Calculated properties

Formula  Space group  Case  Method  Remark  Result  measured
I2NbSe2  C2/m  -  HISS  -  calculated lowest direct bandgap 2.248 eV  -
Ca4MgTe5  Immm  +2% biaxial strain in the (001) plane, other dimensions held  HSE06  -  calculated lowest direct bandgap 2.511 eV  -
BiO6ScSr2  R-3  on the lattice of Ba2ScBiO6  optPBE-vdW  -  calculated lowest direct bandgap 1.521 eV  -
SnC2N2Se2  P-1  -  HISS  -  calculated lowest direct bandgap 3.184 eV  -
cassiterite (O2Sn)  -  +4.5% shear strain between [100] and [001]  DD-r2SCANH  -  calculated lowest direct bandgap 3.675 eV  unstrained O2Sn (P42/mnm): band gap 3.62 eV (300 K)
Ag2Ga2STe3  C2  -  HSE06  -  calculated lowest direct bandgap 1.372 eV  -
CuAlS2  P-4m2  at 3 GPa  sX-LDA  -  calculated lowest direct bandgap 2.876 eV  CuAlS2 (I-42d) at ambient pressure: band gap 3.49 eV (300 K, optical)
Mg2Pb3S3Se2  R-3m  -  optB88-vdW  -  calculated lowest direct bandgap 0.926 eV  -
GaInO3  R3c  -0.75% biaxial strain in the (0001) plane  HSE06  -  calculated lowest direct bandgap 3.571 eV  unstrained GaInO3 (β-Ga2O3 type, C2/m): band gap 3.3 eV (approximate)
BaF6Sn  R-3m  -  HSE06  -  calculated lowest direct bandgap 7.551 eV  -
CSi  P42/mnm  -  B1WC  -  calculated lowest direct bandgap 3.872 eV; energy relative to the P63mc phase 93.72 meV per atom  CSi (cubic, F-43m): smallest direct gap 6.0 eV (300 K)
Al2INaS3  Cm  -2.25% biaxial strain in the (001) plane  LDA  -  calculated lowest direct bandgap 2.325 eV  -
Mg3Zn3S2Te3Se  Cm  +1% uniaxial strain along [010]  GAM  -  calculated lowest direct bandgap 1.471 eV  -
CaZn3SeTeS2  Pmm2  -  HSE06  -  calculated lowest direct bandgap 2.001 eV; VRH shear modulus G 17.43 GPa; Hill-averaged Young's modulus 47.20 GPa; Poisson's ratio (Voigt–Reuss–Hill average) 0.354; aggregate compressional wave velocity V_P 4.329 km/s; isotropic aggregate V_S 2.056 km/s  -
AlAsSZn  R3m  on the lattice of ZnAlPS  LDA  -  calculated lowest direct bandgap 1.269 eV  -
SSb2SeTe  P21/m  +3% biaxial strain in the (010) plane, other dimensions held  HSEsol  -  calculated lowest direct bandgap 0.841 eV  -
Al3InN6Sc2  P3m1  -  HSE06  -  calculated lowest direct bandgap 3.250 eV  -
Mg3ZnS4  I-42m  on the lattice of Mg3ZnSe4  DSH  -  calculated lowest direct bandgap 4.343 eV  -
LuYO3  P21/m  -  DD-RSH-CAM+SOC  -  calculated lowest direct bandgap 5.254 eV  -
BaCl4I4Sr3  I4mm  -  HSE06  -  calculated lowest direct bandgap 3.921 eV  -
AsCdGaS  R3m  -2% biaxial strain in the (0001) plane  HSE12  -  calculated lowest direct bandgap 1.755 eV  -
Ge3O8Si  Pmmm  -  DD-RSH-CAM  -  calculated lowest direct bandgap 6.267 eV  -
AlIrMnTa  F-43m  +1.5% uniaxial strain along [111], other dimensions held  optPBE-vdW  doubtful: the gap is so narrow that the bands may be crossed or inverted  calculated lowest direct bandgap 0.468 eV  -
Be3CdTe6Zn2  P3m1  -  r2SCAN+D3(BJ)-ATM  -  calculated lowest direct bandgap 1.888 eV  -
Zn5S4Te  R3m  at 4.5 GPa  HSE06  -  calculated lowest direct bandgap 1.269 eV  -
As2O3  Fdd2  -  HISS  -  calculated lowest direct bandgap 5.646 eV  As2O3 (monoclinic, P21/c): band gap 4.0 eV
AlGaIn3Sb5  R3m  -  HSE06  -  calculated lowest direct bandgap 0.336 eV; hole conductivity effective mass (directional harmonic mean) 0.073 m₀  -
Mg3BN3  P63/m  at 9 GPa  DSH  -  calculated lowest direct bandgap 4.585 eV  -
Rb2S4SnTh  P2/m  -  HISS+SOC  -  calculated lowest direct bandgap 2.422 eV  -
Ga3Al2BN6  P3m1  -  HISS  -  calculated lowest direct bandgap 4.930 eV; hole conductivity effective mass (directional harmonic mean) 0.689 m₀  -
orthorhombic BaSi2  Pnma  +1.5% uniaxial strain along [001], other dimensions held  r²SCAN  -  calculated lowest direct bandgap 1.186 eV  BaSi2 (Pnma): smallest direct gap 1.39 eV (film, 500 nm, 295 K, direct absorption edge from photocurrent spectrum)
PbSnTe2  R3m  -1.2% uniaxial strain along [1-100]  HSE06  -  calculated lowest direct bandgap 1.354 eV; strain energy 0.584 meV per atom; applied uniaxial stress (σ > 0 for tension) -0.444 GPa  -